Computed values

At the an independent-particle absorption spectrum (r2SCAN+rVV10, shifted to HSE06's gap) level, cubic ScLiRb$_2$Cl$_6$ (Fm$\bar{3}$m) shows a 589 nm birefringence of 0.000, a refractive index at a wavelength of 589 nm of 1.76 and a calculated offset of the absorption edge above E$_g$ of 0.11 eV.
At the time-dependent r2SCAN level, Li4(OH)3Cl (P21/m) shows a main peak position of the TDDFT energy-loss function of 20.5 eV.
At the DD-r2SCANH with spin-orbit coupling level, hexagonal Ga$_2$ZnY$_2$O$_7$ (P6$_3$mc) shows a calculated VBM–CBM gap of 5.27 eV.
At the HSE06+D3 level, hexagonal SnSi (P6$_3$mc) shows a calculated VBM–CBM gap of 0.81 eV.
According to r2SCAN+rVV10, trigonal CaLi$_2$C$_6$P (P3m1) has a ΔH$_f$ of -0.35 eV atom⁻¹.
According to r2SCAN+rVV10, cubic ReZr (Pm$\bar{3}$m) has an average C$_{abs}$/V of a small sphere in water (λ = 700–1350 nm) of 5.6 μm² per μm³ and an average C$_{abs}$/V of a small sphere in water (λ = 400–700 nm) of 13.4 μm² per μm³.
According to r2SCAN+rVV10, CsScS2 (P63/mmc) has a frequency of the lowest-lying optic mode at the zone centre of 51 cm⁻¹ and a highest optical phonon frequency for q → 0 including the nonanalytic term of 369 cm⁻¹.
According to r²SCAN, rhombohedral SnCl$_3$ (R$\bar{3}$) has an atomic volume of 27.7 Å^3/atom.
According to r²SCAN, monoclinic ZrLi$_2$F$_6$ (P2$_1$/c) has a D$_{calc}$ of 3.82 g/cm³, an E$_{compound}$ − E$_{competing}$ phases of -13 meV per atom and an energy of cohesion of 5.26 eV atom⁻¹.
According to r²SCAN, filled skutterudite Ru$_4$CeP$_{12}$ has a ΔH$_f$ of -0.77 eV atom⁻¹.
According to r²SCAN, tetragonal BeNiCoSi (P4$_2$/mmc) has a shear modulus μ of 119.1 GPa and a tensile modulus of 303 GPa.
At the r2SCAN+rVV10 level, cubic TaIrBa$_2$O$_6$ (Fm$\bar{3}$m) shows a D$_{calc}$ of 9.33 g/cm³, an E$_{compound}$ − E$_{competing}$ phases of 8 meV per atom and an energy of cohesion of 6.49 eV atom⁻¹.
According to HSE06, trigonal ZrTl$_2$F$_6$ (P$\bar{3}$m1) has a calculated lowest direct bandgap of 6.24 eV.
According to PBEsol, fully quasi-harmonic, schiavinatoite (NbBO$_4$) has an average linear CTE at 300 K from full quasi-harmonic PBEsol calculations of 3.3 10⁻⁶/K.
According to DD-r2SCANH with spin-orbit coupling, Tl2TeCl6 (Fm-3m) has an excess of the smallest direct bandgap over the fundamental bandgap at the DD-r2SCANH level of 0.27 eV.
According to r²SCAN, triclinic Ga$_2$CaSiO$_6$ (P$\bar{1}$) has an atomic volume of 11.2 Å^3/atom.
At the r²SCAN level, hexagonal C$_3$N (P6/mmm) shows a ΔH$_f$ of 0.24 eV atom⁻¹.
According to r²SCAN, orthorhombic Bi$_3$TlO$_4$I$_2$ (Amm2) has a calculated lowest direct bandgap of 2.53 eV.
At the r2SCAN+rVV10 level, hexagonal Au$_3$PtCs$_4$ (P$\bar{6}$m2) shows a D$_{calc}$ of 7.16 g/cm³, an E$_{compound}$ − E$_{competing}$ phases of 48 meV per atom, an energy of cohesion of 2.82 eV atom⁻¹ and a total density of states (TDOS) at E$_F$ of 0.41 per eV per atom.
According to r²SCAN, hexagonal PdLuGe (P$\bar{6}$2m) has a ΔH$_f$ of -0.91 eV atom⁻¹.
At the r2SCAN+rVV10 level, SeCl4 (Fd-3m) shows an atomic volume of 29.0 Å^3/atom. In experiments on SeCl4 (C2/c), the volume is 27.18 Å³/atom (diffraction).
At the r²SCAN level, tetragonal Pd$_4$RbGe$_3$ (P4/mmm) shows a calculated VBM–CBM gap of 0.00 eV.
At the optB86b-vdW level, trigonal Rb$_4$Br (P$\bar{3}$m1) shows a magnetic moment of 0.00 μB per atom.
At the HSE06 level, orthorhombic SnHfSrRaO$_6$ (Pmmm) shows a calculated VBM–CBM gap of 5.08 eV.